Calculated properties

[r2SCAN] HfTiO4 in No. 18: density = 7.15 g/cm³, energy above competing phases = 44 meV/atom, cohesive energy = 7.25 eV/atom [measured: HfTiO4 (Pbcn): density 7.21 g/cm³]
[r2SCAN+rVV10] Ca3Bi2O in No. 55: mean surface energy of the equilibrium shape = 0.66 J/m², share of the equilibrium shape on its main form of face = 35 %, flatness of the equilibrium shape = 1.11, elongation of the equilibrium shape = 1.03, sphericity of the equilibrium shape = 0.94, formation energy of a 5 nm particle = -1.469 eV per atom
[HSE06] Ag2HgGeSe2S2 in No. 7, carriers: holes: hole mass in HSE06, in the lightest direction = 0.97 mₑ, hole mass in HSE06, in the heaviest direction = 1.26 mₑ, assured density-of-states mass of the holes in HSE06 = 0.96 mₑ, complexity factor of the holes in HSE06 = 0.9, assured complexity factor of the holes in HSE06 = 0.8, least vertical distance from the holes' band to the next, near its edge, in HSE06 = 0.05 eV
[r2SCAN+rVV10] CuGe2As3 in No. 9, (13-3) slab: surface energy = 0.87 J/m²
[r2SCANh] NaInTe2 in No. 140: net magnetic moment = 0.00 μB per atom
[r2SCAN] Pt2B in No. 58: formation energy = -0.28 eV per atom
[r2SCAN] Rb2Nb3Cl9 in No. 12, (010) slab: surface energy = 0.11 J/m²
[r2SCAN] Ti2GeSi in P21/m, neutral Ti vacancy: change of the net moment by a vacancy = 0.00 μB
[r2SCAN] Ca3VN3 in No. 63, (010) slab: ionization potential = 2.29 eV
[r2SCAN] CaMg8Cu4 in No. 139, H_i: binding energy of one added H atom = 0.36 eV, volume that one added H atom takes up = -1.3 Å³, change of the cell's net moment with one H atom added = 0.00 μB
[r2SCAN] Hf4NbC4 in I4/m, (001) surface: adsorption energy of F by r2SCAN = -2.262 eV
[r2SCAN+rVV10] CoAl31Bi16P16 in No. 5: bulk modulus = 66 GPa
[r2SCAN] LaNb7O12 in P21/c: volume = 12.5 Å³ per atom
[r2SCAN] SrPd2Al in No. 59: formation energy = -0.79 eV per atom
[r2SCAN+rVV10] Ni2ZrTe3 in P21/m: shear modulus = 16 GPa, Young's modulus = 42 GPa
[HSEsol] scheelite-type ZrGeO4: computed least direct gap = 6.02 eV, density = 6.20 g/cm³, energy above competing phases = -14 meV/atom
[r2SCAN+rVV10] chalcopyrite LiGaTe2 in No. 122 (remark: another defect is cheaper): energy of the cheapest swap of two unlike atoms = 1.16 eV
[r2SCAN+rVV10] Zr10Al3Sb3 in No. 189: net magnetic moment = 0.00 μB per atom
[HSE06] Li4WO5 in I4: computed least direct gap = 4.85 eV, computed band gap with spin-orbit coupling = 4.68 eV [measured: Li4WO5 (P-1): band gap 4.12 eV (powder, UV-Vis diffuse reflectance)]
[r2SCAN+rVV10] TaTe3 in No. 63: volume = 26.9 Å³ per atom
[r2SCAN] TaAl2 in No. 62: net magnetic moment = 0.00 μB per atom
[r2SCAN] Ba2TiO4 in No. 14, (011) slab: surface energy = 0.70 J/m²
[r2SCAN] Ba4SrSn5O15 in No. 123: shear modulus = 102 GPa, Young's modulus = 253 GPa
[r2SCAN] MnNi5P in No. 123, (112) slab: work function = 4.81 eV
[r2SCAN] Fe4Al3Si in No. 123, non-spin-polarized: density = 6.20 g/cm³, cohesive energy = 4.42 eV/atom, states at Fermi level = 1.104 per eV per atom
[r2SCAN] LaPd5Si3 in No. 63: density = 8.13 g/cm³, energy above competing phases = 26 meV/atom, cohesive energy = 5.08 eV/atom, states at Fermi level = 0.33 per eV per atom
[r2SCAN+rVV10] La2TeI2 in No. 164: density = 5.64 g/cm³, cohesive energy = 4.48 eV/atom, states at Fermi level = 0.543 per eV per atom
[r2SCAN+D4] TaBSe in R-3m: volume = 15.2 Å³ per atom
[G0W0 with spin-orbit coupling] InSiSe3 in No. 162: computed band gap = 1.86 eV
[r2SCAN] PrZnSbO in No. 129, (102) slab (remark: 4f levels left out): ionization potential = 3.53 eV
[r2SCAN] Mg2HgCdS4 in No. 121: formation energy = -1.08 eV per atom
[HSE06] In2Ga3As3S3 in No. 25: volume = 25.2 Å³ per atom